| crystal | space group | system | method | remark | result | measured |
|---|---|---|---|---|---|---|
| monoclinic LuTaSe4 | C2/c | - | DFT (r2SCAN) | - | formation energy per atom -1.2 eV atom⁻¹ | - |
| tetragonal TaAgZn2 | P4mm | keeping the TaCuZn2 lattice | DFT (r2SCAN) | - | product of resistivity and electron mean free path in the ab plane 10.45 10⁻¹⁶ Ω m²; (ρλ)_c 19.37 10⁻¹⁶ Ω m² | - |
| trigonal GaAl2P3 | P3m1 | under an applied pressure of 2 GPa | HSE06+BSE | - | refractive index n at 589 nm with electron-hole interaction 3.234 | - |
| TaIr2Ga | P4/mmm | - | PET-OMat-S (machine-learned potential) | without LO-TO splitting | highest optical phonon frequency at Γ 227 cm^-1 | - |
| SiGe9 | I-4m2 | - | HISS | - | average volume per atom 22 Å³ per atom | - |
| Ir6SiGe | I-42m | +2.25% uniaxial strain along [001] | hybrid DFT (HSE06) | - | theoretical bandgap 0.0 eV | - |
| CaTe | P63/mmc | at 1.5 GPa, started as wurtzite | HISS | - | theoretical min. direct gap 3.498 eV | - |
| monoclinic LuWO4 | P2/c | under an applied pressure of 15 GPa | PET-OMAD-S (machine-learned potential) | - | lowest zone-center optical phonon frequency (negative if imaginary) 18.33 cm^-1 | - |
| tetragonal ordered Hg0.6Zn0.4Te | I-4m2 | -2.4% [001] uniaxial strain | Stillinger-Weber (force field) | without LO-TO splitting | highest optical phonon frequency at Γ 260 cm^-1 | - |
| rock-salt AlN | - | - | vdW-DF-C09 | - | average volume per atom 8 Å³ per atom | AlN (P63mc): volume = 10.43 Å³/atom (diffraction) |
| tetragonal CaCuSiGe2 | I4mm | - | DFT (PBEsol) | - | average volume per atom 18 Å³ per atom | - |
| trigonal VSTe | P3m1 | keeping the SnSTe lattice | rVV10 | - | mean nearest-neighbour (NN) spacing 2.598 Å; mean bond length between the V site and its 6 nearest neighbours 2.675 Å | - |